Simulation summary

When AlLaSi in P-6m2, No. 187 is calculated with PBEsol (remark: doubtful), the average Fermi velocity is 3.616 10⁵ m/s.
We ran r2SCAN on SnGa2In in P4/mmm, No. 123 and found that its lowest ω_opt(Γ) (< 0 if imaginary) is -27.37 1/cm.
We ran PET-MAD-S 1.6 (machine-learned potential) on germanium disulfide (GeS2) in P3_121, No. 152 and found that its lowest ω_opt(Γ) (< 0 if imaginary) is 47.47 1/cm.
When FeB-type manganese monoboride in Pnma, No. 62 is calculated with TM, the N(E) within ~0.2 eV of E_F is 0.425 states/eV per atom, the spin polarization ratio near the Fermi energy is 30.83 % and the largest single-site spin moment (m_max) is 1.987 μ_B.
When Mo8W in I4/mmm, No. 139 is calculated with PBEsol, the lowest ω_opt(Γ) (< 0 if imaginary) is 126.0 1/cm.
We ran PBEsol on Mo2W2Si7Ge in I4mm, No. 107 (at 1.5 GPa) and found that its V/N is 13.4 A^3/atom.
We ran r2SCAN on ZnCuSrBa in R3m, No. 160 and found that its bulk resistivity × MFP, c direction is 22.68 10⁻¹⁶ Ω m².
We ran PBEsol0 on CuAcTeO6 in P312, No. 149 (+2.4% shear strain between [11-20] and [0001]) and found that its largest single-site spin moment (m_max) is 1.020 μ_B.
We ran r2SCAN on zinc-blende magnesium selenide (+1.5% biaxial strain in the (001) plane) and found that its V/N is 26.5 A^3/atom.
We ran r2SCAN on Pd3Se2 in R32, No. 155 and found that its V/N is 18.9 A^3/atom.
We ran r2SCAN on ZnHg2Pb3S6 in P3m1, No. 156 and found that its m_h* (harmonic average over directions) is 0.335 mₑ.
When cubic perovskite strontium metasilicate (+3% uniaxial strain along [110]) is calculated with PBEsol on HSE06 bands with spin–orbit coupling, the 300 K electron mobility averaged over x, y and z is 283.2 cm² V⁻¹ s⁻¹, the electron mobility μ_e in the loading direction at T = 300 K is 301.6 cm² V⁻¹ s⁻¹ and the average electron mobility perpendicular to the stress at 300 K is 274.1 cm² V⁻¹ s⁻¹.
We ran HSE06 on MgCd3S4 in P3m1 (+3% uniaxial strain along [0001], other dimensions held) and found that its calculated minimum direct band gap is 2.376 eV, its strain energy is 6.411 meV/atom and its uniaxial stress (tension positive) is 2.740 GPa.
Measurements on Ni2SiO4 (Fd-3m) find a highest zone-centre phonon of 849 cm⁻¹ (spinel, Raman). We ran SevenNet-0 (machine-learned potential) on nickel orthosilicate spinel (remark: without LO-TO splitting) and found that its highest Γ-point phonon frequency is 781 1/cm.
We ran PET-MAD-S 1.6 (machine-learned potential) on Li3SbSe4 in I-42m and found that its V/N is 25.2 A^3/atom.
When Sr4As in Pm-3m (on the lattice of Ba4As) is calculated with WC (remark: doubtful: the average over energy may be far from the value at the Fermi level itself, and can even change the other way), the N(E) within ~0.2 eV of E_F is 0.968 states/eV per atom.
We ran GFN1-xTB (tight binding) on TiSi4C5 in P3m1, No. 156 and found that its lowest ω_opt(Γ) (< 0 if imaginary) is 99.73 1/cm.
When Al5Sn in Cmmm is calculated with LDA, the N(E) within ~0.2 eV of E_F is 0.401 states/eV per atom.
We ran r2SCAN+rVV10 on V2Ni4Al3Ga3 in I4/mmm and found that its N(E) within ~0.4 eV of E_F is 0.490 states/eV per atom.
We ran GLLB-SC on Ga4In2PAs5 in Pmm2, No. 25 (-3.6% uniaxial strain along [001]) and found that its calculated minimum direct band gap is 0.675 eV.
When Ag2CaSnS4 in I-42m is calculated with HSE06, the calculated energy band gap is 2.15 eV.
We ran r2SCAN on TlAgGeCl6 in P312, No. 149 and found that its ΔH_f is -0.92 eV per atom.
When Cd2Na4S2TeSe in Cm, No. 8 is calculated with r2SCAN, the mean separation ⟨d⟩ between tellurium and its 7 closest neighbors is 3.095 Å and the mean separation ⟨d⟩ between selenium and its 7 closest neighbors is 3.020 Å.
We ran LDA on Sr2KO6I in R-3, No. 148 and found that its V/N is 15.0 A^3/atom.